Simulation summary

* CrB-type ScSi: MACE-MPA-0 (a learned potential that was trained on PBE), at its own relaxed structure and not DFT's formation enthalpy -0.8 eV atom⁻¹
* GdC2 in I4/mmm: PBE+D3 lattice parameter a 3.691 angstrom, lattice constant c 6.230 angstrom; vs observed: a = 3.718, c = 6.275 Å (diffraction)
* Ti₂AlC MAX phase: vdW-DF-cx (remark: without LO-TO splitting) highest Γ-point phonon frequency 659 cm⁻¹
* LiBaB₉O₁₅ in R-3c, no. 167, using the r²SCAN-relaxed structure: HSE06 with spin-orbit coupling theoretical E_gap 7.4 eV
* FeB-type LaSi in Pnma: vdW-DF2 magnetic moment per atom 0.0 μ_B/atom
* pyrite-type RhSe₂ in Pa-3, no. 205: rVV10 lattice parameter a 6.172 angstrom; vs observed: a = 6.002 Å (pyrite, 66.7 at.% Se, X-ray powder diffraction)
* Ca₂CuO₃ in Immm, no. 71: r²SCAN+U orientation-averaged shear modulus G 70.9 GPa, tensile modulus (isotropic) 179 GPa, isotropic Poisson's ratio 0.261, elastic constant C11 193 GPa, elastic constant C12 38.0 GPa, elastic constant C13 47.7 GPa
* CdP₄ in P2₁/c, no. 14, using the r²SCAN-relaxed structure: QSGW with the vertex theoretical smallest direct gap 1.25 eV; vs observed: optical gap = 1.0 eV (monoclinic, polycrystal, 300 K, optical absorption edge)
* epsilon-TeI₄: DFT (PBEsol) atomic volume 41 Å³/atom
* chalcopyrite AgGaS2 in I-42d: r²SCAN+D4 incompressibility 71 GPa; vs observed: bulk modulus = 60 GPa (give or take 8, by high-pressure x-ray diffraction)
* CaTe₂O₅ in P2₁/c, no. 14: r²SCANh theoretical E_gap 4.7 eV
* hcp Tb in P63/mmc: rVV10 lattice parameter a 3.624 angstrom, lattice constant c 5.686 angstrom; vs observed: a = 3.606, c = 5.697 Å (α, close-packed hexagonal, 297 K)
* NaSb in P2₁/c, no. 14: DFT (PBEsol) lattice parameter a 6.708 angstrom, lattice constant b 6.323 angstrom, lattice constant c 12.364 angstrom, lattice parameter β 117.29 deg; vs observed: a = 6.8, b = 6.34, c = 12.48 Å (experimental cell quoted from Crystal Structures 1, on the paper's own axes)
* scheelite-type SrMoO₄: revPBE+D3 (remark: the highest of several in any direction) ωLO(Γ) 892 cm⁻¹
* Hg₃AsS₄Cl in P6₃mc, no. 186: HSE06 hybrid DFT atomic volume 26 Å³/atom
* V₂GeC MAX phase: optB88-vdW (remark: the same as without the splitting, since it is a metal in optB88-vdW) NAC-corrected ω_max at Γ 664 cm⁻¹
* rutile MnF2 in P42/mnm: OFR2 orientation-averaged shear modulus G 26.0 GPa, tensile modulus (isotropic) 71.7 GPa, isotropic Poisson's ratio 0.376, elastic constant C11 106 GPa, elastic constant C12 90.1 GPa, elastic constant C13 81.5 GPa; vs observed: shear modulus = 30.84 GPa (rutile, 298 K, Hill average from single-crystal elastic constants, resonance), Poisson's ratio = 0.341 (rutile, 300 K, Hill average of single-crystal constants, pulse ultrasonic), C11 = 100.2 GPa (rutile, single crystal, resonance frequency), C12 = 79.7 GPa (295 K, average of earlier room-temperature measurements), C13 = 71 GPa (rutile, single crystal, resonance frequency)
* LuIr₂ in Fd-3m, no. 227: r2SCAN meta-GGA formation enthalpy -0.9 eV atom⁻¹
* C in Fd-3m, on the r2SCAN+D4 structure: r2SCAN meta-GGA (remark: of the electrons alone, at long wavelengths) index of refraction (n) 2.40, birefringence magnitude 0.000; vs observed: refractive index = 2.417 (diamond, white light); C (graphite, P63/mmc): size of the birefringence = 0.5 (single crystal)
* UAs2 in P4/nmm: PBE+D3 lattice parameter a 3.920 angstrom, lattice constant c 7.936 angstrom; vs observed: a = 3.95, c = 8.12 Å (Fe2As type, x-ray diffraction)
* L10 PtHg: r2SCAN meta-GGA cohesive energy 3.07 eV atom⁻¹
* double perovskite Ba₂ZnWO₆: vdW-DF2 lattice parameter a 8.350 angstrom; vs observed: a = 8.118 Å (powder XRD)
* CsSbSe2 in P21/c: PBE0 formation enthalpy -0.8 eV atom⁻¹
* AsSeI in P2₁/c, no. 14: BEEF-vdW (remark: it relaxed far from the starting structure) lattice parameter a 9.733 angstrom, lattice constant b 4.407 angstrom, lattice constant c 14.217 angstrom, lattice parameter β 133.59 deg